First-principles data

According to PET-OMat-S (machine-learned potential), MnZn5Te6 (P3m1) has a volume per atom of 30 Å^3/atom.
At the PET-OMat-S+D3(BJ) (machine-learned potential) level, K2TeO3 (P-3, #147) (-4.5% biaxial strain parallel to (0001)) shows a volume per atom of 19 Å^3/atom. Experimentally, unstrained K2TeO3 (P-3) has a volume of 20.11 Å³/atom (diffraction).
At the DFT-LDA level, C (R-3m, #166) (+0.8% biaxial strain parallel to (0001)) shows a volume per atom of 9 Å^3/atom. Experimentally, unstrained C (Fd-3m) has a volume of 5.67 Å³/atom (323 K, diffraction).
At the PBE+U level, Li3Fe4SnO8 (P-1) shows a volume per atom of 10 Å^3/atom.
At the DFT (PBE) level, Ti2NbVO8 (Cmm2, #35) (+3.6% strain applied along the [010] axis) shows a volume per atom of 11 Å^3/atom.
According to PET-OMat-S (machine-learned potential), HfVGa4 (Pmmm) has a volume per atom of 17 Å^3/atom.
According to DFT (PBEsol), B3AlP4 (Cm, #8) has a volume per atom of 14 Å^3/atom.
According to DFT (PBEsol), Heusler VFe2Si has a volume per atom of 11 Å^3/atom. As measured, it has a volume of 11.15 Å³/atom (diffraction).
At the DFT (PBEsol) level, MgZnSe2 (R3m) shows a volume per atom of 24 Å^3/atom.
According to SevenNet-0 (machine-learned potential), Ta2NbN3 (Cm, #8) has a volume per atom of 11 Å^3/atom.
At the DFT (PBEsol) level, MgCd3S2Se2 (Cm, #8) shows a volume per atom of 26 Å^3/atom.
According to r2SCAN meta-GGA, ZrGe2SiO8 (Imm2, #44) has a volume per atom of 10 Å^3/atom.
According to DFT (PBEsol), tetragonal PbTiO3 (P4mm, #99) has a volume per atom of 13 Å^3/atom. When it is measured, the volume is 12.68 Å³/atom (298 K, diffraction).
At the rev-vdW-DF2 level, Ga2InB3As6 (R3, #146) (3 GPa) shows a volume per atom of 18 Å^3/atom.
According to optB88-vdW, hexagonal MoP (+2.4% biaxial strain parallel to (0001)) has a volume per atom of 15 Å^3/atom. In the lab, unstrained MoP (P-6m2) shows a volume of 14.35 Å³/atom (diffraction).
According to PET-MAD-S 1.6 (machine-learned potential), ordered PbSe0.75Te0.25 (C2/m, #12) (+1.5% biaxial strain parallel to (100)) has a volume per atom of 31 Å^3/atom.